Task: estimate the AM05 result for cubic Laves phase GdAl2.
Answer: elastic stiffness constant C33 175 GPa, elastic stiffness constant C44 63.7 GPa and elastic stiffness constant C66 63.7 GPa
When GdAl2 (Fd-3m) is measured, the C44 is 64.61 GPa (4 K, measured elastic constants).

Q: What does PBE+D3 give for EuIG (Eu3Fe5O12)?
A: The μ_spin(Eu) is 6.12 Bohr magnetons and the μ_spin(Fe) is 3.23 Bohr magnetons.

Q: What does r2SCANh give for B1 SrS?
A: The ε_∞ is 4.15.
As measured, it has an electronic permittivity of 4.36 (rock-salt).

Task: estimate the r2SCAN0 result for orthorhombic Cs1 Gd1 Hg1 Se3 (space group Cmcm).
Answer: V/N 32 A^3/atom
Experimentally, it has a volume of 30.58 Å³/atom (153 K, diffraction).

Q: What does PBE0 give for orthorhombic Au3 Ho1 (space group Pmmn)?
A: The V/N is 20 A^3/atom.
In experiments on it, the volume is 19.13 Å³/atom (diffraction).

Q: What does BEEF-vdW give for Ti3AlC2 MAX phase (remark: the same as without the splitting, since it is a metal in BEEF-vdW)?
A: The highest zone-centre mode frequency (LO/TO splitting included) is 654 cm^-1.

Task: estimate the vdW-DF2 result for orthorhombic Ba2 Gd1 In1 Te5 (space group Cmc2_1).
Answer: V/N 41 A^3/atom
In experiments on it, the volume is 35.32 Å³/atom (153 K, diffraction).

Task: estimate the r2SCAN-L result for beta-K3AlF6.
Answer: E_form -3.3 eV/atom
In experiments on K3AlF6 (I41/a), the formation enthalpy is -3358.1 kJ/mol, or -3.4804 eV/atom.